As measured, Cu2SiS3 (Cc) has a band gap of 2.56 eV (powder). With DFT (r2SCAN), we obtain for monoclinic Cu2SiS3 a computed bandgap energy of 1.6 eV.

With DFT (PBEsol), we obtain for YBe2B2C (I4/mmm) a total magnetic moment per atom of 0.0 μ_B/atom.

When BaHI (P4/nmm) is measured, the density is 4.8 g/cm³ (PbClF type, 298 K). Calculations on barium hydride iodide (P4/nmm, no. 129) with DFT (r2SCAN) yield a D_calc of 5.01 g cm⁻³, an E_compound − E_competing phases of -45 meV/atom and an E_coh per atom of 3.32 eV/atom.

With derived from G0W0 from r²SCAN, we obtain for In2TaBrF6 (P-3) a computed Eg (G0W0) of 4.08 eV.

With DFT (r2SCAN), we obtain for SrRu2P2 (I4/mmm, no. 139) a D_calc of 6.34 g cm⁻³, an E_compound − E_competing phases of -221 meV/atom, an E_coh per atom of 5.28 eV/atom and a DOS(EF) of 0.31 per eV per atom.

With r²SCAN+rVV10, we obtain for BaSrPb (Pmc21, no. 26) a D_calc of 5.83 g cm⁻³ and an E_coh per atom of 3.15 eV/atom.

With hybrid DFT (HSE06), we obtain for KLiZrF6 (F-43m, no. 216) a computed direct band gap of 9.08 eV.

With r²SCAN+rVV10, we obtain for RbGaSn2O6 (C2/m, no. 12) a total magnetic moment per atom of 0.0 μ_B/atom.

With r²SCAN+rVV10, we obtain for spinel Lu2MgSe4 a volume per atom of 26 A^3/atom.

Calculations on KPb2 (Fd-3m, no. 227) with linear response in PBEsol yield a λ of 0.74.

With Boltzmann equation in r²SCAN, we obtain for caesium triborate (P41, no. 76) (temperature: 300) a mean relative phonon linewidth at 300 K (BTE, r2SCAN) of 22.8 %.

Calculations on MgTi2CdC (P3m1, no. 156) with DFT (PBEsol) yield a D_calc of 5.10 g cm⁻³ and a DOS(EF) of 0.47 per eV per atom.

Calculations on Li5TiP3 (Imm2, no. 44) with r²SCAN+rVV10 yield a total magnetic moment per atom of 0.0 μ_B/atom.

With DFT (r2SCAN), we obtain for lithium borofluoride (I-4, no. 82) a max. k_t² of 9.2 %, a piezoelectric coefficient e33 along the direction of its maximum of 0.14 C/m², a highest e31,f of a substrate-clamped film of 0.22 C/m², a highest thin-film figure of merit for energy harvesting (e31,f²/ε) of 2.0 GPa and a hydrostatic piezoelectric coefficient dh of 0.0 pC/N.

With derived from perturbation theory for the dielectric response (r²SCAN), we obtain for Pb2ZrS4 (I4/mmm) a maximum principal refractive index n_max of 3.42 and a largest principal value of Z*(Zr) of 7.76 e.

Calculations on SrCaPb (Pnma, no. 62) with r²SCAN, averaged at 300 K yield an average effective mass of holes of 0.43 m₀.